Calculated properties

We ran DFT-PBEsol on HfNb2C3 (P-3m1) and found that its mean atomic volume is 13.4 Å^3/atom.
When orthorhombic PdPtIn2 (Immm) is calculated with optPBE-vdW, the mean atomic volume is 18.4 Å^3/atom.
When monoclinic LaYTl2TeS3 (Pm) is calculated with PET-MAD-S 1.6 (machine-learned potential), the mean atomic volume is 30.5 Å^3/atom.
When tetragonal Y3PdLi2 (P4/mmm) is calculated with DFT-HSE06, the mean atomic volume is 24.4 Å^3/atom.
We ran DFT-PBEsol on rhombohedral iridium (R-3m) and found that its mean atomic volume is 14.1 Å^3/atom. When Ir (Fm-3m) is measured, the volume is 14.15 Å³/atom (diffraction).
When NaScTe2 (P-3m1) is calculated with DFT-PBEsol, the mean atomic volume is 28.2 Å^3/atom.
We ran PET-MAD-S 1.6 (machine-learned potential) on CsPbBiI6 (P312) and found that its mean atomic volume is 54.2 Å^3/atom.
We ran GFN1-xTB (tight binding) on SnGe3Si6 (I-4m2) (-1% uniaxial strain along [110]) and found that its mean atomic volume is 23.4 Å^3/atom.
When monoclinic Y2CoAl3 (Cm) is calculated with DFT-HSE06, the mean atomic volume is 19.8 Å^3/atom.
We ran DFT-r2SCAN on tetragonal BaCaPt2N2 (P-4m2) and found that its mean atomic volume is 18.8 Å^3/atom.
We ran DFT-PBEsol on trigonal silver aluminium oxide (P3m1) and found that its mean atomic volume is 10.6 Å^3/atom. In experiments on AgAlO2 (P63/mmc), the volume is 11.09 Å³/atom (diffraction).
When In5AsP2SO2 (Pmm2) is calculated with r²SCAN+rVV10, the mean atomic volume is 24.6 Å^3/atom.
When orthorhombic trifluorophosphine sulfide (Pmn2_1) (at 0.5 GPa) is calculated with HSE06+D3 (remark: doubtful: two programs disagree under rVV10), the mean atomic volume is 18.6 Å^3/atom.
When trigonal Ti6O (P-31m) (-1% uniaxial strain along [11-20]) is calculated with DFT-HSE06, the mean atomic volume is 15.0 Å^3/atom. In experiments on unstrained Ti6O (P-31m), the volume is 15.43 Å³/atom (diffraction).
We ran BEEF-vdW on tetragonal RbScF2Br2 (P4/mmm) and found that its mean atomic volume is 26.7 Å^3/atom.
When trigonal ScGaAlN3 (P3m1) is calculated with DFT-r2SCAN, the mean atomic volume is 9.7 Å^3/atom.
When tetragonal Ti4CN2 (I-4m2) is calculated with SOGGA, the mean atomic volume is 10.7 Å^3/atom.
When monoclinic Sn2TaSe4Te2 (C2/m) is calculated with r²SCAN+D3(BJ), the mean atomic volume is 27.7 Å^3/atom.
We ran rev-vdW-DF2 on HfGeS2 (R-3m) and found that its mean atomic volume is 22.2 Å^3/atom.
We ran r²SCAN+rVV10 on monoclinic dinickel boride (C2/m) and found that its mean atomic volume is 8.7 Å^3/atom. In experiments on Ni2B (I4/mcm), the volume is 8.82 Å³/atom (diffraction).
We ran PET-OMAD-S (machine-learned potential) on monoclinic GaAl5N5As (Cm) and found that its mean atomic volume is 12.1 Å^3/atom.
We ran r²SCAN+D3(BJ) on tetragonal RhPd (I4_1/amd) and found that its mean atomic volume is 14.1 Å^3/atom.
When ScHfNO2 (I212121) is calculated with DFT-HSE06, the mean atomic volume is 12.1 Å^3/atom.
When WPt2Ni (Pmmm) is calculated with DFT-HSE06, the mean atomic volume is 14.0 Å^3/atom.
When tetragonal Sr4AsBiO (I4mm) is calculated with optPBE-vdW, the mean atomic volume is 30.4 Å^3/atom.
When tetragonal Ti2Pt2GaSb (I-42d) is calculated with DFT-PBEsol, the mean atomic volume is 18.5 Å^3/atom.
When orthorhombic CdHgZnTe3 (Imm2) is calculated with Stillinger-Weber (force field), the mean atomic volume is 31.9 Å^3/atom.
We ran DFT-HSE06 on Cd4HgSeTe4 (I-4) (+1.2% uniaxial strain along [110]) and found that its mean atomic volume is 34.1 Å^3/atom.
When tetragonal GeSiC2 (P-4m2) (-1.2% biaxial strain in the (001) plane) is calculated with DFT-r2SCAN, the mean atomic volume is 10.9 Å^3/atom.
When Ge4SnSSe4 (R3m) (+2.25% uniaxial strain along [1-100]) is calculated with PET-MAD-S 1.6 (machine-learned potential), the mean atomic volume is 24.2 Å^3/atom.
When tetragonal SrCo2CuO4 (P4/mmm) is calculated with DFT-PBEsol, the mean atomic volume is 13.0 Å^3/atom.
We ran DFT (LDA) on cubic CsRbTe (F-43m) and found that its mean atomic volume is 50.3 Å^3/atom.